formula, space group, case, functional, remark, result, experiment
InAl3Sb4 (indium aluminum antimonide), #8, -, DFT (r2SCAN), -, lowest zone-center optical phonon frequency (negative if imaginary) 43.35 1/cm, -
Sn3Ge3S3Te2Se, Cm, -, PET-MAD-S 1.6 (machine-learned potential), -, transverse wave speed c_T in a polycrystalline solid 1.802 km s⁻¹; Debye temperature from elastic constants 199.4 K, -
Ag2ZnSe4 (silver zinc selenide), #88, keeping the Ag2CdSe4 lattice, HSE12, -, D(E) averaged from about 0.4 eV below to about 0.4 eV above E_F 0.170 states/eV per atom, -
GaTeCl, #11, -, r2SCAN+D3(BJ), -, Te-site bond length averaged over the 3 nearest neighbours 2.660 Å, -
Cr-Mn-Al compound Cr2Mn3Al, #123, at p = 5 GPa, DFT (r2SCAN), -, D(E) averaged from about 0.2 eV below to about 0.2 eV above E_F 0.491 states/eV per atom, -
Cd3Se2Te, #156, biaxially strained by +1.5% in the (0001) plane, bond-order (force field), -, cell volume per atom 30.1 Å³/atom, -
In5Sb3As2, C2, -, PET-OMAD-S (machine-learned potential), -, Debye temperature from elastic constants 204.6 K, -
BaSrRhGe (barium strontium rhodium germanide), #160, -, PET-MAD-S 1.6 (machine-learned potential), -, Hill shear modulus 7.56 GPa; Young's modulus (Voigt–Reuss–Hill average) 20.46 GPa; c11 58.95 GPa; c12 29.52 GPa; c13 7.25 GPa; c33 27.91 GPa, -
Sr2InO3F, #129, keeping the Ba2InO3F lattice, HISS, -, calculated energy band gap 3.87 eV, -
LaInSi2 (lanthanum indium silicide), #164, biaxially strained by -4.5% in the (11-20) plane, SCAN+rVV10, -, D(E) averaged from about 0.2 eV below to about 0.2 eV above E_F 0.305 states/eV per atom; energy relative to the unstrained structure 37.25 meV/atom; average of the two in-plane principal stresses (tension taken as positive) -5.803 GPa, -
Mo-Ru-Ir-Al compound Mo2Ru4IrAl, #166, -, MACE-MPA-0 (machine-learned potential), -, Hill shear modulus 112.2 GPa; Young's modulus (Voigt–Reuss–Hill average) 301.1 GPa; c11 532.2 GPa; c12 289.0 GPa; c13 177.9 GPa; c33 521.1 GPa, -
D022-Mn3Ga, I4/mmm, +1% uniaxial strain along [001], optB88-vdW, -, magnetic moment 0.45 Bohr magnetons per atom, "unstrained Mn3Ga (tetragonal D0_22, I4/mmm): saturation moment per atom = 0.25 μB (approximate value)"
Ni3CuAl4, P4/mmm, -, hybrid DFT (HSE06), -, incompressibility 155 GPa, -
Ga3BP4, P-4m2, -, DFT (LDA), -, cell volume per atom 17.4 Å³/atom, -
Sc2YAl2N5, R3m, +3% biaxial strain in the (0001) plane, DFT (r2SCAN), -, cell volume per atom 11.3 Å³/atom, -
LiH (lithium hydride), #160, biaxially strained by -3% in the (0001) plane, TPSSh, -, cell volume per atom 7.3 Å³/atom, unstrained LiH (Fm-3m): volume = 8.16 Å³/atom (diffraction)
Mg3La, Fm-3m, -, hybrid DFT (HSE06), doubtful: it includes the strain energy of another functional's geometry, ΔH_f -0.19 eV per atom, formation enthalpy = -12.9 kcal/mol (298 K)
Cs2YbCl4, I4/mmm, -, r2SCAN50, -, cell volume per atom 36.3 Å³/atom, -
Al5P3BiSb, #160, sheared by +1.8% between the [1-100] and [0001] axes, r2SCAN+rVV10, -, calculated energy band gap 0.00 eV, -
HfZr2O6 (hafnium zirconium oxide), #162, -, hybrid DFT (HSE06), -, calculated minimum direct band gap 5.269 eV, -
HfZrO4, Cmmm, +0.5% biaxial strain in the (100) plane, DFT (r2SCAN), -, energy relative to the unstrained structure 0.994 meV/atom; average of the two in-plane principal stresses (tension taken as positive) 2.821 GPa, -
KAuBr2 (potassium gold bromide), #194, -, DFT (r2SCAN), -, calculated energy band gap 3.57 eV, -
AlB2N3, #115, biaxially strained by +1% in the (001) plane, HSE06+BSE, -, 589 nm refractive index with excitonic contributions included 2.194, -
CsAu2RhCl6, R-3, at 6 GPa, DFT (r2SCAN), without LO-TO splitting, maximum zone-center phonon frequency (no LO-TO splitting) 371 1/cm, -